DFT results

- Sc-Ni-Rh compound Sc$_{4}$Ni$_{2}$Rh (R-3m, No. 166): r²SCAN volume 17.8 Å³/atom
- PtInTeO$_{6}$ (P4$_{2}$nm, No. 102): r²SCAN volume 12.2 Å³/atom
- cesium barium bismuth chloride (CsBaBiCl$_{6}$) (P-31c, No. 163): r2SCAN+rVV10 volume 38.4 Å³/atom
- hafnium iron germanide (HfFe$_{3}$Ge$_{2}$) (P6$_{3}$/mmc, No. 194): r²SCAN volume 14.3 Å³/atom
- lanthanum niobium germanide (LaNbGe) (P4/nmm, No. 129): r²SCAN volume 23.8 Å³/atom
- Ag-Au compound AgAu$_{2}$ (P-3m1, No. 164): r²SCAN volume 17.6 Å³/atom
- potassium lithium neptunium selenide (K$_{2}$LiNpSe$_{4}$) (P2/m, No. 10): r2SCAN+rVV10 volume 27.4 Å³/atom
- SrFe$_{2}$PN (Cmcm, No. 63): r²SCAN volume 14.5 Å³/atom
- PbNpBO6 (C2): r²SCAN volume 13.5 Å³/atom
- Pd4Al (P213): r²SCAN volume 14.7 Å³/atom
- K$_{2}$NpGeTe$_{4}$ (P2/m, No. 10): r2SCAN+rVV10 volume 34.5 Å³/atom
- NaI$_{3}$O$_{8}$ (P-4, No. 81): r²SCAN volume 16.0 Å³/atom
- rubidium thulium scandium telluride (Rb$_{3}$Tm$_{2}$ScTe$_{6}$) (C2/m, No. 12): r2SCAN+rVV10 volume 35.1 Å³/atom
- zinc tin fluoride (Zn$_{2}$SnF$_{6}$) (P-31m, No. 162): r²SCAN volume 14.0 Å³/atom
- strontium iridium copper arsenide (Sr$_{2}$Ir$_{3}$CuAs$_{4}$) (P-4m2, No. 115): r²SCAN volume 18.9 Å³/atom
- Au-Hf-Al compound Au$_{2}$HfAl (Fm-3m, No. 225): r²SCAN volume 17.8 Å³/atom
- Pt-Zn-In compound Pt$_{2}$ZnIn (P4/mmm, No. 123): r²SCAN volume 15.8 Å³/atom
- Rb2PbBr6 (Fm-3m): r2SCAN+rVV10 volume 34.0 Å³/atom
- Li3P7 (P212121): r²SCAN volume 19.7 Å³/atom
- C$_{18}$H$_{18}$ClNOS (P-1, No. 2): r2SCAN+rVV10 volume 9.7 Å³/atom
- Cr-Pt-Al compound CrPt$_{9}$Al$_{2}$ (P4/mmm, No. 123): r²SCAN volume 14.8 Å³/atom
- cerium rhodium phosphide (Ce$_{2}$Rh$_{6}$P) (Fm-3m, No. 225): r²SCAN volume 16.5 Å³/atom
- Sr2InSn (Fm-3m): r²SCAN volume 33.2 Å³/atom
- titanium molybdenum indium carbide (Ti$_{4}$Mo$_{2}$In$_{3}$C$_{3}$) (C2/c, No. 15): r²SCAN volume 14.7 Å³/atom
- CaNi4P2 (P42/mnm): r²SCAN volume 12.7 Å³/atom
- CeHIBr (P-3m1, No. 164): r2SCAN+rVV10 volume 26.8 Å³/atom
- K2OsO2(OH)4 (I4/mmm): r²SCAN volume 10.7 Å³/atom; vs experiment: volume = 11.30 Å³/atom (173 K, diffraction)
- Hg2Ga2IBr (Pmc21): r2SCAN+rVV10 volume 30.2 Å³/atom
- Mg4Au2Ga5 (P2/m): r²SCAN volume 18.3 Å³/atom
- potassium cadmium telluride (K$_{6}$CdTe$_{4}$) (P6$_{3}$mc, No. 186): r2SCAN+rVV10 volume 39.3 Å³/atom
- La$_{2}$Cu$_{2}$AsO$_{2}$Te (P4mm, No. 99): r²SCAN volume 19.4 Å³/atom
- Y2CoIr4P3 (P-4m2): r²SCAN volume 15.9 Å³/atom